Simulation summary

Within GGA-PBEsol, TaNbSi$_{2}$ (R$\bar{3}$m) is found to have a formation energy of -0.2 eV/atom.
AlVO$_{4}$ (I$\bar{4}$m2) was studied in GGA-PBE (remark: doubtful), where its m$_{h}$* (harmonic average over directions) equals 1.946 m₀.
Within GGA-PBEsol, MgZrO$_{3}$ (Amm2) is found to have a formation energy of -2.8 eV/atom.
Within GGA-PBEsol, tetragonal BaTiO3 (P4mm) is found to have a min. optical phonon freq. at Γ (imag. as negative) of -107.9 cm-1, a mean clamped-ion dielectric constant of 6.284, an isotropically averaged refractive index n(λ → ∞) of 2.507 and a Δn (n$_{e}$ − n$_{o}$) of -0.133. In experiments on it, the electronic permittivity is 5.76 (square of refractive index), the refractive index is 2.4 (perovskite) and the size of the birefringence is 0.064 (single crystal, at 600 nm).
Within PET-OMAD-S (machine-learned potential), SiC (P$\bar{6}$m2) is found to have an atomic volume of 11 Å³ per atom. Measurements on SiC (24-layer polytype, R3m) find a volume of 10.37 Å³/atom (diffraction).
Al$_{2}$SeS (P$\bar{3}$m1) (lattice parameters set to Ga$_{2}$SeS values) was studied in PBE+D3(BJ), where its calculated E$_{g}$ (direct) equals 2.156 eV.
cubic InP (F$\bar{4}$3m) (biaxial ε$_{∥}$ = -1.5%, (001) plane) was studied in PBEsol0, where its calculated band gap equals 2.0 eV. When unstrained InP (zincblende, F-43m) is measured, the band gap is 1.34 eV (300 K, direct).
Sr$_{3}$BAsO$_{3}$ (P6$_{3}$/mmc) was studied in r²SCAN+D3(BJ)-ATM (remark: doubtful: it includes the strain energy of another functional's geometry), where its formation energy equals -2.6 eV/atom.
Within PET-OMat-S (machine-learned potential), Hf$_{3}$AlN (Cmcm) (ε$_{biax}$ = +2.25% in the (001) plane, all other strains zero) is found to have a strain-induced change in total energy of 17.70 meV per atom and an average of the two in-plane principal stresses (tension taken as positive) of 7.047 GPa.
Ga$_{3}$AlP$_{4}$ (P3m1) was studied in r²SCAN, where its crystallographic density D$_{x}$ equals 3.679 g cm⁻³, its mean NN distance equals 2.360 angstrom, its a equals 3.847 angstrom, its cell length c equals 12.68 angstrom and its average distance from the P site to its 4 nearest neighbors equals 2.363 angstrom.
Within LDA, WN (P6$_{3}$mc) is found to have an electronic DOS in a window of about ±0.2 eV centered on the Fermi energy of 0.654 states/eV per atom and a mean magnitude of the group velocity on the Fermi surface of 4.095 10⁵ m/s.
Within LDA, CuPtSb (F$\bar{4}$3m) is found to have an atomic volume of 18 Å³ per atom.
Within LAK, YInGaN$_{3}$ (C2/m) is found to have an electron effective mass m* of 0.16 m₀.
InBN2 (P3m1) was studied in PET-OMat-S (machine-learned potential) (remark: without LO-TO splitting), where its highest phonon wavenumber at q = 0 (without LO–TO splitting) equals 1128 cm-1.
Li2TaSbO6 (R3) (at 6 GPa) was studied in GGA-PBE, where its static relative permittivity equals 22.
ZnS (P6$_{3}$mc) (biaxial ε$_{∥}$ = +2%, (0001) plane) was studied in GGA-PBEsol, where its a equals 3.864 angstrom, its cell length c equals 48.89 angstrom, its crystallographic density D$_{x}$ equals 4.094 g cm⁻³, its mean NN distance equals 2.327 angstrom, its shortest S nearest-neighbour distance equals 2.325 angstrom and its maximum first-shell bond length around sulfur equals 2.349 angstrom. In the lab, unstrained ZnS (16-layer polytype, P63mc) shows a = 3.82, c = 50.08 Å (diffraction). In the lab, unstrained ZnS (wurtzite, P63mc) shows a density of 4.087 g/cm³ (298 K, artificial, 0.15% Fe total impurity).